DFT results

Formula; Space group; System; Method; Remark; Result; experiment
OsS2Br12; C2/m; -; vdW-DF-C09; doubtful: it includes the strain energy of another functional's geometry; ΔE_f -0.65 eV per atom; -
orthorhombic Lu2NiO4; Fmmm; -; r2SCAN meta-GGA; -; largest single-site spin moment (m_max) 1.503 μB; -
monoclinic SrCu3V4O12; C2/m; -; PBE+U; -; ΔE_f -2.09 eV per atom; -
C4H12Br4FeP; F-43m; +1% biaxial strain in the (001) plane; rVV10; -; volume 15.0 Å^3/atom; -
orthorhombic Ge2STe; Pmc2_1; -; DFT (PBEsol); -; volume 23.2 Å^3/atom; -
orthorhombic KTlCdHfS4; I222; -; DFT-LDA; -; calculated smallest valence-to-conduction band gap at the same k-point 2.583 eV; -
orthorhombic FeB (iron monoboride); Cmcm; [010] axis strained uniaxially by +0.5%; DFT (PBEsol); -; "lattice parameter a 2.835 Å; b-axis lattice constant 7.433 Å; lattice parameter c 2.948 Å; theoretical density 7.129 g cm⁻³; mean nearest-neighbour distance 1.963 Å; shortest B–neighbor distance in the first coordination shell 1.817 Å"; "FeB (Cmcm): a = 2.951, b = 7.564, c = 2.953 Å (powder, X-ray diffraction, on the paper's own axes); unstrained FeB (Pnma): density 6.75 g/cm³"
Hf2GaN; P63/mmc; -; rVV10; -; density of electronic states g(E) within roughly 0.2 eV on either side of the Fermi level 0.296 states/eV per atom; -